r2SCAN+U+rVV10 predicts that FeCl<sub>3</sub> [P6<sub>3</sub>/mcm, #193] has an E<sub>form</sub> of -0.99 eV atom⁻¹. In experiments on FeCl3 (R-3), the formation enthalpy is -399.4 kJ/mol (298.15 K, quoted from published thermochemical data).

DFT (r2SCAN) gives TlBa<sub>2</sub>SbO<sub>6</sub> [Fm-3m, #225] a mass density of 7.76 g/cm3, an energy above the lowest-energy combination of other phases of 5 meV/atom and a cohesive energy E<sub>c</sub> of 4.68 eV atom⁻¹.

DFT-PBE gives KVH3 [Pm-3m] a net magnetic moment μ of 0.00 Bohr magnetons per atom.

DFT (r2SCAN) gives YPO4·H2O [P32] an optical dielectric constant calculated with r2SCAN of 3.02.

r2SCAN+rVV10 gives Mg<sub>3</sub>PCl<sub>3</sub> [Pm-3m, #221] a net magnetic moment μ of 0.00 Bohr magnetons per atom.

r2SCAN+U gives K<sub>2</sub>NaNi<sub>3</sub>O<sub>6</sub> [C2/m, #12] a maximum on-site magnetic moment of 1.02 Bohr magnetons, a magnetization of 0.00 T and an energy of the lowest non-ferromagnetic order relative to the ferromagnetic state of -5 meV per magnetic atom.

r2SCAN+rVV10 gives SrN2 [I4/mmm] a maximum on-site magnetic moment of 0.26 Bohr magnetons, a magnetization of 0.00 T and an energy of the lowest non-ferromagnetic order relative to the ferromagnetic state of -60 meV per magnetic atom.

PBE against the same mixture predicts that Ru2As [Pnma] (compare: mixture) has a formation energy from competing phases (GGA-PBE) of 135 meV/atom.

r2SCAN+U predicts that Rb<sub>3</sub>Mn<sub>2</sub>As<sub>2</sub>F<sub>13</sub> [C2/m, #12] has a mass density of 4.01 g/cm3 and an energy above the lowest-energy combination of other phases of 27 meV/atom.

RPBE against the same structure gives ZnTiN<sub>2</sub> [P3m1, #156] (compare: structure) a DFT-RPBE total energy minus that of the lower structure reported for this attempt of 84 meV/atom.

DFT (r2SCAN) predicts that Co<sub>2</sub>Zn<sub>3</sub> [P4<sub>1</sub>32, #213] has a net magnetic moment μ of 0.63 Bohr magnetons per atom.

DFT (r2SCAN) gives BaMg<sub>2</sub>Ga<sub>2</sub>N<sub>4</sub> [Cm, #8] an E<sub>form</sub> of -0.80 eV atom⁻¹.

r2SCAN+rVV10 gives CdMn<sub>3</sub>S<sub>4</sub> [Pmn2<sub>1</sub>, #31] a mass density of 3.81 g/cm3, an energy above the lowest-energy combination of other phases of 11 meV/atom and a cohesive energy E<sub>c</sub> of 4.02 eV atom⁻¹.

DFT-PBE predicts that KTiO(BO3) [P3] has a net magnetic moment μ of 0.00 Bohr magnetons per atom.

hybrid DFT (HSE06) gives CaThN<sub>2</sub> [I4<sub>1</sub>/amd, #141] a calculated lowest direct bandgap of 1.90 eV, a mass density of 7.49 g/cm3 and an energy above the lowest-energy combination of other phases of -173 meV/atom.

hybrid DFT (HSE06) gives KBaBiTeO6 [P4/nmm] a net magnetic moment μ of 0.00 Bohr magnetons per atom.

r2SCAN+rVV10 predicts that PdPt<sub>2</sub>Cl<sub>6</sub> [C2/m, #12] has a mass density of 5.66 g/cm3 and a cohesive energy E<sub>c</sub> of 3.31 eV atom⁻¹.

DFT (r2SCAN) predicts that EuNbB<sub>4</sub> [Cmmm, #65] has an E<sub>form</sub> of -0.46 eV atom⁻¹.

DFT-PBE gives Li<sub>2</sub>B<sub>2</sub>O<sub>5</sub> [Cmcm, #63] a volume per atom of 10.2 Å3/atom.

DFT (r2SCAN) predicts that LiNbO3-type LiUO<sub>3</sub> has a modulus of rigidity (G) of 59 GPa and a modulus of elasticity of 147 GPa.

DFT (r2SCAN) gives arsenopyrite-type RuSbTe an E<sub>form</sub> of -0.36 eV atom⁻¹.

r2SCAN+rVV10 predicts that Tl<sub>2</sub>MgCl<sub>4</sub> [I-42m, #121] has a calculated lowest direct bandgap of 2.40 eV.

r2SCAN+rVV10 gives Hg<sub>8</sub>O<sub>5</sub>Br<sub>2</sub> [P1, #1] a net magnetic moment μ of 0.00 Bohr magnetons per atom.

DFT (r2SCAN) predicts that LiCrTe<sub>2</sub> [Fd-3m, #227] has an E<sub>form</sub> of -0.72 eV atom⁻¹.

DD-r2SCANH with spin-orbit coupling gives CsP<sub>3</sub>O<sub>8</sub> [P1, #1] an excess of the smallest direct bandgap over the fundamental bandgap at the DD-r2SCANH level of 0.05 eV.

r2SCAN+rVV10 predicts that Ac<sub>2</sub>MnO<sub>4</sub> [I4/mmm, #139] has a calculated bandgap energy of 0.57 eV.

DFT (r2SCAN) gives LaMnNiGe2 [I-4m2] an E<sub>form</sub> of -0.67 eV atom⁻¹.

DFT-PBE gives Ba<sub>2</sub>SnS<sub>4</sub> [Ama2, #40] a volume per atom of 31.2 Å3/atom. Measurements on Ba2SnS4 (Pna21) find a volume of 29.54 Å³/atom (diffraction).

DFT (r2SCAN) predicts that SrCu<sub>3</sub>O<sub>4</sub> [Pm-3n, #223] has a net magnetic moment μ of 0.00 Bohr magnetons per atom.

hybrid DFT (HSE06) predicts that Mg3IBr5 [P31m] has a calculated lowest direct bandgap of 5.31 eV.

r2SCAN+D4 predicts that S2Br [Pban] has a net magnetic moment μ of 0.00 Bohr magnetons per atom.

DFT-PBE predicts that EuPdTl<sub>2</sub> [Cmcm, #63] has a maximum on-site magnetic moment of 6.80 Bohr magnetons, a magnetization of 0.80 T, a Fermi-level spin polarization magnitude of 34 % and an energy of the lowest non-ferromagnetic order relative to the ferromagnetic state of 2 meV per magnetic atom.